DFT results

Q: What does PET-OMat-S+D3(BJ) (machine-learned potential) give for In3GaSe4I4 (P1)?
A: The volume is 33.1 Å³/atom.

Q: What does r2SCAN give for Ti2PtNiGe2 (R3m, #160) (uniaxial strain ∥ [0001]: +2%)?
A: The volume is 16.4 Å³/atom.

Q: What does HISS give for In3Ga2P3As2 (Imm2, #44) (-1% (001) biaxial strain)?
A: The volume is 23.8 Å³/atom.

Task: estimate the r2SCAN+rVV10 result for Ti5S2Se6Te2 (P3m1, #156).
Answer: volume 22.6 Å³/atom

Task: estimate the MS-B86bl result for LiTiRhPb (F-43m, #216) (uniaxial strain ∥ [001]: +1%).
Answer: volume 16.2 Å³/atom

Task: estimate the r2SCAN result for TiMo2Si2C5 (R3m) (-1% biaxial strain in the (0001) plane).
Answer: volume 11.6 Å³/atom

Task: estimate the HSE06 result for SrCaSb4 (P-1, #2).
Answer: volume 30.8 Å³/atom

Q: What does r2SCAN give for Zr3NbPd2 (P4/mmm, #123)?
A: The volume is 19.1 Å³/atom.

Measurements on HfSiO4 (I41/amd) find a volume of 10.73 Å³/atom (diffraction).
Task: estimate the SevenNet-l3i5 (machine-learned potential) result for zircon-type HfSiO4.
Answer: volume 11.0 Å³/atom

Q: What does r2SCAN0 give for AgCuCdSnTe4 (I-4)?
A: The volume is 31.7 Å³/atom.

Task: estimate the HSE06 result for Mg3HgO4 (P-6m2).
Answer: volume 13.0 Å³/atom

Q: What does r2SCAN+SOC give for Mg3Pd4Zn2 (P-3m1, #164)?
A: The volume is 15.2 Å³/atom.

Q: What does PBEsol give for BeHg3TeS3 (R3m, #160) (uniaxial strain ∥ [1-100]: -2.4%)?
A: The volume is 23.9 Å³/atom.

Q: What does r2SCAN give for BaCrNiAs2 (I-4m2, #119) (+3.6% (100) biaxial strain) (remark: doubtful)?
A: The volume is 22.2 Å³/atom.

Task: estimate the r2SCAN result for Zn2STe (I-42d, #122).
Answer: volume 23.7 Å³/atom

Task: estimate the OFR2 result for W2Pt3 (I4/mmm, #139).
Answer: volume 15.2 Å³/atom

Task: estimate the optB88-vdW result for Sr4SbPBr2 (I-4m2, #119).
Answer: volume 34.2 Å³/atom

Task: estimate the PBEsol result for TiNbMo3Al (Amm2, #38).
Answer: volume 15.5 Å³/atom

Q: What does GFN1-xTB (tight binding) give for Ga2Al3P5 (Imm2, #44)?
A: The volume is 21.8 Å³/atom.

Q: What does PBEsol give for Ni3CuPt2 (C2/m, #12)?
A: The volume is 12.3 Å³/atom.

Task: estimate the MACE-MPA-0 (machine-learned potential) result for Rb2PdH2 (I4/mmm, #139).
Answer: volume 23.9 Å³/atom

Q: What does HSE06 give for Ag2In2SeS3 (C2) (+1.5% biaxial strain in the (001) plane)?
A: The volume is 25.9 Å³/atom.

Q: What does r2SCAN give for Sn4Si3C (P3m1, #156) (+2.25% (0001) biaxial strain)?
A: The volume is 25.3 Å³/atom.

Task: estimate the vdW-DF2 result for CoPSe (P2_13, #198).
Answer: volume 16.5 Å³/atom

Task: estimate the AM05 result for SrPtGa3 (I4mm, #107).
Answer: volume 20.1 Å³/atom

Task: estimate the vdW-DF-C09 result for Mg5SSe4 (I4/mmm).
Answer: volume 20.1 Å³/atom

Task: estimate the LAK result for MgCdTe2 (P-4m2, #115).
Answer: volume 36.1 Å³/atom

Task: estimate the rVV10 result for TiZr2S2Se4 (C2/m, #12) (+2.25% (010) biaxial strain).
Answer: volume 24.8 Å³/atom

Task: estimate the GAM result for Na2TlNbO4 (I-42m) (-2% biaxial strain in the (001) plane).
Answer: volume 17.9 Å³/atom

Task: estimate the HSE06 result for SnZnSeTe (Pm, #6).
Answer: volume 31.0 Å³/atom

Q: What does AM05 give for V2CuGa (P4/mmm, #123)?
A: The volume is 12.6 Å³/atom.

Q: What does PBEsol give for ZnHg7SSe7 (P3m1, #156)?
A: The volume is 27.6 Å³/atom.